At the optB86b-vdW level, Al<sub>6</sub>C<sub>3</sub>N<sub>2</sub> in R-3m shows a theoretical bandgap of 0.00 eV.
According to optB88-vdW, NbS<sub>2</sub> in P6<sub>3</sub>/mmc has a density of states within about 0.4 eV of the Fermi energy of 0.609 states/eV per atom.
At the GGA-PBEsol level, CsKMg<sub>2</sub>BiSb in Aem2 shows a heat of formation of -0.54 eV per atom.
According to r²SCAN, Mn<sub>2</sub>Ru<sub>4</sub>SiGe in P4/mmm has a mean atomic volume of 13.0 Å³/atom.
At the r²SCAN level, Li<sub>2</sub>AgF<sub>3</sub> in P-3m1 (P = 1.5 GPa) shows a median optical excitation energy of 9.968 eV.
At the GGA-PBEsol level, Y2AgZn4Ga3 in P-4m2 shows a bulk modulus B of 90 GPa.
According to HSE, ordered Mg<sub>0.5</sub>Zn<sub>0.5</sub>O in P3m1 (-1.5% uniaxial strain parallel to [11-20]) has a theoretical minimum direct band gap of 3.489 eV. Experiment gives Mg0.5Zn0.5O (alloy, P63mc) a band gap of 4.5 eV (film).
At the SevenNet-0 (machine-learned potential) level, Sc<sub>2</sub>IrCoGa<sub>4</sub> in Amm2 (-1% biaxial strain parallel to (001)) shows an E<sub>strained</sub> − E<sub>unstrained</sub> of 1.670 meV/atom and a half-trace of the in-plane stress tensor (compression negative) of -1.650 GPa.
At the r2SCAN+rVV10 level, C<sub>26</sub>H<sub>8</sub>Br<sub>2</sub>F<sub>14</sub>N<sub>2</sub>O<sub>4</sub> in P-1 (remark: doubtful) shows a reciprocal of the direction-averaged inverse hole effective mass of 4.821 m_e.
According to GGA-PBEsol, CsTlTcFCl5 in P4mm has a heat of formation of -1.28 eV per atom.
According to rev-vdW-DF2, CdGa<sub>2</sub>SiO<sub>6</sub> in P-6m2 has a mean atomic volume of 11.8 Å³/atom.
At the PET-MAD-S 1.6 (machine-learned potential) level, Hg<sub>3</sub>RbNa<sub>2</sub>BiAs in P3m1 shows a mean atomic volume of 30.9 Å³/atom.
According to r²SCAN, Mg2ZnAl in P1 has a density of states within about 0.4 eV of the Fermi energy of 0.311 states/eV per atom and a relative energy E<sub>rel</sub> (reference: Amm2 ordering) of -2.069 meV/atom.
According to MS2, Ga<sub>2</sub>Se<sub>2</sub>Te in I4<sub>1</sub>md (+0.5% biaxial strain parallel to (100)) has a reciprocal of the direction-averaged inverse hole effective mass of 0.482 m_e, an E<sub>strained</sub> − E<sub>unstrained</sub> of 0.193 meV/atom and a half-trace of the in-plane stress tensor (compression negative) of 0.273 GPa.
According to r²SCAN, InB<sub>3</sub>AsSb<sub>3</sub> in Amm2 (remark: doubtful) has an extinction coefficient κ (λ = 589 nm) of 0.400.
At the GGA-PBEsol level, ScCr2AlO6 in R3 (remark: without LO-TO splitting) shows a highest Γ-point phonon frequency of 652 cm⁻¹.